Crystal  Space group  Case  observed  Theory  Remark  top zone-centre optical mode [cm^-1]
InAs  -  (001) in-plane biaxial strain of +2%  unstrained InAs (F-43m): highest zone-centre phonon 214.8 cm⁻¹  GFN1-xTB (tight binding)  without LO-TO splitting  225
SbAlP2  R3m  -  -  DFT-PBE  without LO-TO splitting  471
4H-SiC  P63mc  +2.25% biaxial strain in the (0001) plane, other dimensions held  unstrained SiC (3-layer polytype, F-43m): highest zone-centre phonon 795 cm⁻¹ (Raman)  MEAM (force field)  without LO-TO splitting  1161
MoTiN2  P4/mmm, no. 123  -  -  PET-OMAD-S (machine-learned potential)  without LO-TO splitting  563
K3Cl2Br  P-3m1, no. 164  (0001) in-plane biaxial strain of -2%  -  DFT-PBE  without LO-TO splitting  129
HfTiSe4  Pc  -  -  PET-MAD-S 1.6 (machine-learned potential)  without LO-TO splitting  260
alpha-MgCl2  -  (0001) in-plane biaxial strain of +1.2%  -  PBE+D3(BJ)  without LO-TO splitting  337
ZnCd3Se4  P2_1, no. 4  -  -  PET-OMAD-S+D3(BJ) (machine-learned potential)  without LO-TO splitting  222
NiFe2  Cmme, no. 67  -  -  EAM (force field)  without LO-TO splitting  372
AlLaCaO4  I4mm, no. 107  -  -  DFT-r2SCAN  without LO-TO splitting  729
WHf3O8  C222, no. 21  -  -  PET-OMat-S (machine-learned potential)  without LO-TO splitting  792
Ge2BiSbS5  Cm, no. 8  -  -  PET-OMat-S (machine-learned potential)  without LO-TO splitting  278